Calculated properties

1. Co2PtAl3, (110) film, about 8 Å thick (on the ordered crystal's own axes), with Si for the outermost Al: DFT (PBEsol) mean nearest-neighbour (NN) spacing 2.429 Å, vertical height h between the lowest and highest atoms 5.893 Å, nearest-neighbor distance between a substituted site and the rest of the film 2.382 Å
2. Ta₃Sn [No. 123], neutral Sn-on-Ta antisite (SnTa) (site 1 of 2), 32-site supercell, μ_Sn at the Sn-rich limit: r2SCAN+SOC formation enthalpy 1.1 eV
3. RhAgTe₄(100) surface [No. 10], slab thickness = 10.2 Å: DFT (r2SCAN) surface formation energy 0.3 J m⁻²
4. Zr₅SeS₃ [No. 8]: SOGGA11 (remark: doubtful: it includes the strain energy of another functional's geometry) alloy formation enthalpy from the I4/m parent compounds Zr₅Se₄ and Zr₅S₄ 2.131 meV per atom
5. Ca₂Pd₆As₃(101̄0) surface [No. 189], slab thickness = 12.6 Å: r2SCAN+SOC mean density of states in a window of roughly ±0.2 eV centred on E_F 0.332 states/eV per atom
6. Zr₃TiS₄Se₄, two-dimensional structure: HSE03 (remark: doubtful) ionization potential (IP) 5.9 eV
7. HfRh₂Zn [No. 225], neutral Rh-on-Hf antisite (RhHf), 32-atom simulation cell: DFT (PBEsol) mean density of states in a window of roughly ±0.4 eV centred on E_F 0.385 states/eV per atom
8. TaCu₂Al [No. 123]: r2SCAN+SOC mean density of states in a window of roughly ±0.2 eV centred on E_F 0.441 states/eV per atom, mean carrier speed at the Fermi energy 6.372 10⁵ m/s
9. TaTi₂C₃(101̄0) surface [No. 164], slab thickness = 10.7 Å: r2SCAN+SOC mean density of states in a window of roughly ±0.2 eV centred on E_F 0.257 states/eV per atom
10. LiTaCoAl [F-43m]: DFT (PBEsol) B_0 164 GPa
11. MnCo₂Sn [No. 225], substitutional Ga on the Co site (GaCo), dopant: Ga, 12.5%: TM mean density of states in a window of roughly ±0.4 eV centred on E_F 0.342 states/eV per atom, spin polarization near the Fermi level 40.70 %, net spin magnetic moment per cell 20.51 μB, maximum local spin moment 3.268 μB
12. LiH₂SeI [No. 51], neutral Li self-interstitial (Liᵢ), 40-atom simulation cell: hybrid DFT (HSE06) computed max. energy gap near E_F 2.656 eV, computed energy separation between the highest filled and lowest empty states 1.285 eV, net spin magnetic moment per cell 1 μB, maximum local spin moment 0.250 μB
13. V₃Mo₂Cr₄(101̄0) surface [No. 164], slab thickness = 3.6 Å: DFT (PBEsol) mean density of states in a window of roughly ±0.2 eV centred on E_F 1.222 states/eV per atom
14. NiAu₄Zn₃(110) surface [No. 123], slab thickness = 11.1 Å: hybrid DFT (HSE06) mean density of states in a window of roughly ±0.2 eV centred on E_F 0.260 states/eV per atom
15. CaAl2Te4 [P4/nbm], (100) surface, 12.0 Å film: HSE03 computed E_g^dir 2.287 eV
16. RbTlI₂ [No. 160]: DFT (r2SCAN) electron effective mass 0.39 m_e
17. ZrPt₂S₂Se₄ [No. 156], substitutional As on the S site (AsS) (next to 3 Pt), dopant: As, 12.5%: HSE06+D3(BJ) mean density of states in a window of roughly ±0.4 eV centred on E_F 0.091 states/eV per atom
18. Pb₃CdSn₂Se₆ [No. 1], neutral Cd-on-Pb antisite (CdPb) (site 3 of 3), 24-atom cell, μ_i = μ_i(pure element): PET-OMAD-S (machine-learned potential) formation enthalpy 0.2 eV
19. V4N2PAs [P-6m2], (11-20) surface, 7.5 Å film: hybrid DFT (HSE06) mean density of states in a window of roughly ±0.2 eV centred on E_F 0.322 states/eV per atom
20. NiCu₄(110) surface [No. 87], slab thickness = 11.9 Å: PBEsol+DMFT computed E_gap 0.0 eV [observed: bulk Cu0.8Ni0.2 (alloy): band gap = 0 eV (metallic, no gap)]
21. Hf₂Zr₂CN(100) surface [No. 65], slab thickness = 3.8 Å: DFT (PBEsol) surface formation energy 2.3 J m⁻²
22. GaAlO₃ [No. 8], neutral Ga-on-Al antisite (GaAl) (site 1 of 3), 30-atom simulation cell: HISS computed max. energy gap near E_F 5.822 eV, computed energy separation between the highest filled and lowest empty states 5.822 eV [observed: GaAlO3 (alloy, R-3c): band gap = 6.45 eV (film, XPS energy-loss onset)]
23. rhombohedral BaTiO₃: N12 electron effective mass 1.35 m_e [observed: BaTiO3 (phase not stated): electron mass = 10 m_e (smallest effective mass, slightly oxygen-deficient)]
24. Nb₄Mn₅Al [No. 123]: MACE-MPA-0 (machine-learned potential) elastic stiffness constant C44 70.42 GPa, Poisson's ratio (Voigt–Reuss–Hill average) 0.312, polycrystalline longitudinal sound velocity 6.253 km/s, polycrystalline transverse sound velocity 3.269 km/s, Debye characteristic temperature from elastic data 449.0 K